Crystal	Symmetry	Method	Mean atomic volume [Å^3/atom]	expt.
InAuPdSn	P3m1, no. 156	r2SCAN	21	-
copper	-	GFN1-xTB (tight binding)	14	volume = 11.60 Å³/atom (diffraction)
cadmium telluride	Cmc2₁, no. 36	Stillinger-Weber (force field)	34	CdTe (F-43m): volume = 34.01 Å³/atom (diffraction)
PbSb2O6-type strontium metaantimonate	-	LDA	14	volume = 14.35 Å³/atom (294 K, diffraction)